{"formula": "Y6Fe4AgAu", "sg": "#139", "xc": "HSEsol", "remark": "doubtful: it relaxed to a cell whose proportions differ from the given one's by over 8%", "volume [Å³ per atom]": 22.3}
{"formula": "NiCo6Ag", "sg": "#123", "case": "at 3 GPa", "xc": "PBEsol", "volume [Å³ per atom]": 11.1}
{"formula": "Fe4Rh", "sg": "#87", "xc": "PBEsol", "volume [Å³ per atom]": 11.8}
{"formula": "HfTaMo2O8", "sg": "#12", "xc": "PET-OMat-S (machine-learned potential)", "volume [Å³ per atom]": 12.4}
{"formula": "Mg2Sn2SbPAs2", "sg": "#1", "xc": "PBEsol", "volume [Å³ per atom]": 28.3}
{"formula": "Li2PbGeS3Se", "sg": "#9", "xc": "PET-OMat-S (machine-learned potential)", "volume [Å³ per atom]": 22.4}
{"formula": "Ti6Ge2Ta", "sg": "#189", "xc": "PET-MAD-S 1.6 (machine-learned potential)", "volume [Å³ per atom]": 16.9}
{"formula": "HfTiMoPd", "sg": "#99", "case": "+1.2% biaxial strain in the (001) plane", "xc": "SCAN", "volume [Å³ per atom]": 16.8}
{"formula": "Ta2Cu", "sg": "#69", "xc": "MACE-MPA-0 (machine-learned potential)", "volume [Å³ per atom]": 16.4}
{"formula": "PuRh3", "sg": "#221", "xc": "HSE06", "remark": "doubtful: the cells may be in different spin or electronic states, so their differences needn't come from the stated change", "volume [Å³ per atom]": 15.7, "measured": "volume = 16.51 Å³/atom (diffraction)"}
{"formula": "RhCo3", "sg": "P-6m2", "xc": "PBEsol", "volume [Å³ per atom]": 11.4}
{"formula": "Co4RuNi", "sg": "P-6m2", "xc": "MS-B86bl", "volume [Å³ per atom]": 11.2}
{"formula": "Pd2Si5GeP4", "sg": "#1", "case": "-1.5% uniaxial strain along [010]", "xc": "HSE06", "volume [Å³ per atom]": 17.1}
{"formula": "LiNaBi2Se4", "sg": "#10", "xc": "PET-MAD-S 1.6 (machine-learned potential)", "volume [Å³ per atom]": 25.7}
{"formula": "Sn3Sb4", "sg": "#215", "case": "at 2 GPa", "xc": "r2SCAN", "volume [Å³ per atom]": 33.1}
{"formula": "HfTiZr2O2", "sg": "Pm", "case": "Pm order with 46% unlike pairs", "xc": "PBEsol", "volume [Å³ per atom]": 14.6}